Simulation summary

With PBEsol, we obtain for intermetallic V2Nb (space group No. 164) (cell parameters taken from Ti2Nb) an average DOS within approximately ±0.2 eV of the Fermi level of 2.151 states/eV per atom, a degree of spin polarisation around EF of 0.61 % and a largest on-site spin moment of 0.117 Bohr magnetons.

Calculations on Sb2B3N5 (space group No. 160) with PBE yield an average DOS within approximately ±0.2 eV of the Fermi level of 0.268 states/eV per atom.

Calculations on ordered W0.5Mo0.5 (space group No. 65) (-4.5% equibiaxial strain in (001), other strain components zero) with LDA yield an average DOS within approximately ±0.2 eV of the Fermi level of 0.539 states/eV per atom and a mean Fermi velocity ⟨vF⟩ of 8.523 10⁵ m/s.

With LDA, we obtain for the manganese iron telluride MnFeTe2 (space group No. 164) (+1% axial strain along [0001] at fixed cross-section) (remark: doubtful) an average DOS within approximately ±0.2 eV of the Fermi level of 0.642 states/eV per atom and a degree of spin polarisation around EF of -2.32 %.

Measurements on Pt (Fm-3m) find a shear modulus of 59.7 GPa, a Young's modulus of 167 GPa (polycrystal, drawn), a C11 of 347 GPa (fcc) and a C12 of 251 GPa (cubic, single crystal, 298 K). With PBE, we obtain for platinum (space group No. 225) an average DOS within approximately ±0.2 eV of the Fermi level of 1.881 states/eV per atom, a mean Fermi velocity ⟨vF⟩ of 4.051 10⁵ m/s, a VRH shear modulus G of 55.56 GPa, a VRH Young's modulus of 155.2 GPa, a second-order elastic constant C11 of 307.9 GPa and a second-order elastic constant C12 of 220.4 GPa.

Calculations on cubic perovskite NaMoO3 with r²SCAN (remark: doubtful) yield an average DOS within approximately ±0.2 eV of the Fermi level of 0.210 states/eV per atom.

Calculations on Heusler LuCu2In (space group Fm-3m) with PBE yield an average DOS within approximately ±0.2 eV of the Fermi level of 0.321 states/eV per atom and a mean Fermi velocity ⟨vF⟩ of 7.319 10⁵ m/s.

Calculations on Ti3HfCN3 (space group No. 38) with vdW-DF-C09 yield an average DOS within approximately ±0.2 eV of the Fermi level of 0.359 states/eV per atom.

With revPBE, we obtain for SrRh2 (space group Fd-3m) an average DOS within approximately ±0.2 eV of the Fermi level of 1.203 states/eV per atom.

Calculations on ordered Ga0.5Al0.5Sb (space group No. 12) (+2% equibiaxial strain in (001), other strain components zero) with PBE (remark: doubtful: the k-mesh, or the interpolation on it, may be too coarse) yield an average DOS within approximately ±0.2 eV of the Fermi level of 0.383 states/eV per atom and a mean Fermi velocity ⟨vF⟩ of 8.758 10⁵ m/s.

With PBE, we obtain for indium(II) telluride (space group No. 225) ((001) in-plane biaxial strain of -1%) an average DOS within approximately ±0.2 eV of the Fermi level of 0.489 states/eV per atom, an energy difference ΔE with respect to the unstrained lattice of 1.464 meV atom⁻¹ and an average in-plane normal stress (+ tensile, − compressive) of -0.734 GPa.

With GFN1-xTB (tight binding), we obtain for WTiS3Se (space group No. 156) (under 1.5 GPa) (remark: doubtful: it relaxed to a cell whose proportions differ from the given one's by over 8%) an average DOS within approximately ±0.2 eV of the Fermi level of 0.517 states/eV per atom.

Calculations on B2 nickel monoaluminide (space group No. 221) ((111) in-plane biaxial strain of -1.5%) with PBEsol yield an average DOS within approximately ±0.2 eV of the Fermi level of 0.403 states/eV per atom, a mean Fermi velocity ⟨vF⟩ of 7.132 10⁵ m/s, an energy difference ΔE with respect to the unstrained lattice of 7.134 meV atom⁻¹ and an average in-plane normal stress (+ tensile, − compressive) of -6.310 GPa.

With revTPSS, we obtain for WTi3Si2V2 (space group No. 6) an average DOS within approximately ±0.2 eV of the Fermi level of 1.119 states/eV per atom.

Calculations on ordered In0.75Ga0.25P (space group No. 65) with PBEsol yield an average DOS within approximately ±0.2 eV of the Fermi level of 0.529 states/eV per atom.

With AM05, we obtain for the cobalt palladium nickel silicide CoPd3Ni2Si3 (space group No. 119) (under 3 GPa) an average DOS within approximately ±0.2 eV of the Fermi level of 0.654 states/eV per atom.

With r²SCAN, we obtain for PbTa4C4Sn (space group No. 156) (cell parameters taken from GeTa4C4Sn) an average DOS within approximately ±0.2 eV of the Fermi level of 0.174 states/eV per atom.

With r2SCAN+rVV10, we obtain for 1T-chromium diselenide an average DOS within approximately ±0.2 eV of the Fermi level of 0.501 states/eV per atom, a mean Fermi velocity ⟨vF⟩ of 4.646 10⁵ m/s, a degree of spin polarisation around EF of 50.00 % and a largest on-site spin moment of 2.913 Bohr magnetons.

Calculations on the ruthenium niobium oxide RuNbO4 (space group No. 65) (+2.4% equibiaxial strain in (100), other strain components zero) with LAK yield an average DOS within approximately ±0.2 eV of the Fermi level of 0.318 states/eV per atom, a degree of spin polarisation around EF of -71.50 % and a largest on-site spin moment of 0.823 Bohr magnetons.

Calculations on tetragonal barium iron arsenide (space group No. 139) (+0.8% axial strain in the [001] direction) with optB88-vdW yield an average DOS within approximately ±0.2 eV of the Fermi level of 0.629 states/eV per atom.

With LDA, we obtain for intermetallic Pt3NiAl4 (space group No. 146) ((0001) in-plane biaxial strain of -0.5%) an average DOS within approximately ±0.2 eV of the Fermi level of 0.182 states/eV per atom, an energy difference ΔE with respect to the unstrained lattice of 0.725 meV atom⁻¹ and an average in-plane normal stress (+ tensile, − compressive) of -1.718 GPa.

Calculations on TaNbRu2 (space group P4/mmm) with PBE yield an average DOS within approximately ±0.2 eV of the Fermi level of 1.091 states/eV per atom and a mean Fermi velocity ⟨vF⟩ of 4.573 10⁵ m/s.

With PBEsol, we obtain for Ni6GaAl (space group P4/mmm) (at 1.5 GPa) (remark: doubtful: the average over energy may be far from the value at the Fermi level itself, and can even change the other way) an average DOS within approximately ±0.2 eV of the Fermi level of 0.904 states/eV per atom.

Calculations on ThSbTe (space group No. 129) with r²SCAN yield an average DOS within approximately ±0.2 eV of the Fermi level of 0.439 states/eV per atom, a VRH shear modulus G of 35.86 GPa, a VRH Young's modulus of 92.41 GPa, a second-order elastic constant C11 of 107.7 GPa, a second-order elastic constant C12 of 63.23 GPa and a second-order elastic constant C13 of 47.97 GPa.

With LDA, we obtain for the cobalt nickel boride CoNiB2 (space group No. 11) (-0.8% axial strain in the [001] direction) (remark: doubtful: the average over energy may be far from the value at the Fermi level itself, and can even change the other way) an average DOS within approximately ±0.2 eV of the Fermi level of 0.468 states/eV per atom.

With RPBE, we obtain for L12 NiAu3 (remark: doubtful) an average DOS within approximately ±0.2 eV of the Fermi level of 0.641 states/eV per atom and a mean Fermi velocity ⟨vF⟩ of 4.942 10⁵ m/s.

Calculations on the lanthanum cobalt germanide LaCo2Ge2 (space group No. 139) (under 8 GPa) with LDA (remark: doubtful: the average over energy may be far from the value at the Fermi level itself, and can even change the other way) yield an average DOS within approximately ±0.2 eV of the Fermi level of 0.755 states/eV per atom.

Calculations on In3GaSbBi3 (space group No. 25) with PBEsol (remark: doubtful) yield an average DOS within approximately ±0.2 eV of the Fermi level of 0.303 states/eV per atom.

Experimentally, Ni (Fm-3m) has an ordered moment of 0.62 μB (for Ni, neutron scattering). With SCAN, we obtain for fcc nickel an average DOS within approximately ±0.2 eV of the Fermi level of 1.107 states/eV per atom, a mean Fermi velocity ⟨vF⟩ of 3.848 10⁵ m/s, a degree of spin polarisation around EF of -75.47 % and a largest on-site spin moment of 0.886 Bohr magnetons.

With WC, we obtain for the indium copper oxide InCu3O2 (space group No. 166) an average DOS within approximately ±0.2 eV of the Fermi level of 0.081 states/eV per atom.

With PBE, we obtain for barium iron tantalate (space group No. 123) (+3% equibiaxial strain in (001), other strain components zero) (remark: not the ground state) an average DOS within approximately ±0.2 eV of the Fermi level of 0.222 states/eV per atom, a degree of spin polarisation around EF of -61.42 %, a largest on-site spin moment of 3.706 Bohr magnetons and an average in-plane normal stress (+ tensile, − compressive) of 9.384 GPa.

Experiment gives unstrained MnCo2Si (L21, Fm-3m) an ordered moment of 3.6 μB (for Mn). With PBEsol, we obtain for Heusler MnCo2Si (space group Fm-3m) (on the lattice of MnCo2Ge) an average DOS within approximately ±0.2 eV of the Fermi level of 0.322 states/eV per atom, a mean Fermi velocity ⟨vF⟩ of 4.923 10⁵ m/s, a degree of spin polarisation around EF of 99.39 % and a largest on-site spin moment of 2.902 Bohr magnetons.